Formula  Space group  Case  measured  Functional  Remark  Result
HfGeO4  I-4m2  -  -  DFT-PBEsol  -  lowest zone-centre optic mode frequency (negative when imaginary) 141.3 cm^-1; direction-averaged optical dielectric constant 4.219; long-wavelength refractive index n∞ averaged over polarisation directions 2.054; optical anisotropy Δn (ne − no) 0.012
Ti3SnN2  P6_3/mmc  -  -  DFT-PBEsol  -  formation enthalpy -1.45 eV/atom
Nb3Te4  P63/m  -  volume 25.69 Å³/atom (diffraction)  vdW-DF3-opt2  -  V/N 25.9 Å³/atom
AlLaSn  P4/nmm  -  -  MACE-MPA-0 (machine-learned potential)  -  bulk modulus K 54 GPa
Pt5AgSi  P4/mmm  -  -  DFT-PBEsol  -  V/N 15.4 Å³/atom
GeBi4Te7  P-3m1  +3% shear strain between [1-100] and [0001]  unstrained GeBi4Te7 (layered, alternating Bi2Te3 quintuple and GeBi2Te4 septuple layers, PbBi4Te7 type, P-3m1): band gap 0.17 eV (single crystal, 23 K, ARPES)  B3PW91  -  computed min. direct gap 1.345 eV
γ-TiCu  -  (110)-plane biaxial strain: -1.5%  -  EAM (force field)  -  lowest zone-centre optic mode frequency (negative when imaginary) 162.9 cm^-1
B2 RuAl  Pm-3m  -  -  HSEsol  without LO-TO splitting  highest phonon wavenumber at q = 0 (without LO–TO splitting) 326 cm^-1